Within GGA-PBEsol, a sheet of FeBr2 is found to have a D(E) averaged from about 0.2 eV below to about 0.2 eV above EF of 0.984 states/eV per atom, a near-EF spin polarization of -100 % and a maximum atom-resolved spin moment of 3.496 μB.

Within GGA-PBE, Rb₂TeI₆ (Fm-3m) is found to have a computed energy band gap of 1.30 eV. When Rb2TeI6 (P4/mnc) is measured, the optical gap is 1.46 eV (300 K, diffuse reflectance).

Within r2SCAN meta-GGA, rock-salt VC (Fm-3m) is found to have an E_f of -0.59 eV/atom. In the lab, it shows a formation enthalpy of -102.6 kJ/mol (NaCl type).

Ba₂ZrPbO₆ (barium zirconium lead oxide) (I4/m) (+0.8% (001) biaxial strain) was studied in HSE06@PBE, where its computed minimum vertical band gap equals 3.842 eV.

Within GGA-PBE, LiAuTa2O6 (R3) (on the lattice of LiAgTa2O6) is found to have a computed energy band gap of 1.49 eV.

CsCoAlF₆ (cesium cobalt aluminum fluoride) (Imma) was studied in r2SCAN meta-GGA, where its net magnetization equals 0.33 μ_B/atom.

Within GGA-PBE, CoPdSi₂ (cobalt palladium silicide) (P2₁) (+2% (100) biaxial strain) is found to have a cell volume per atom of 12.8 Å3/atom.

Within PBE+D3(BJ), W₃MoSe₈ (tungsten molybdenum selenide) (Imm2) (-1.6% (010) biaxial strain) is found to have a d_max from W to its first coordination shell of 2.527 Å and a strain perpendicular to the (010) plane of 0.643 %.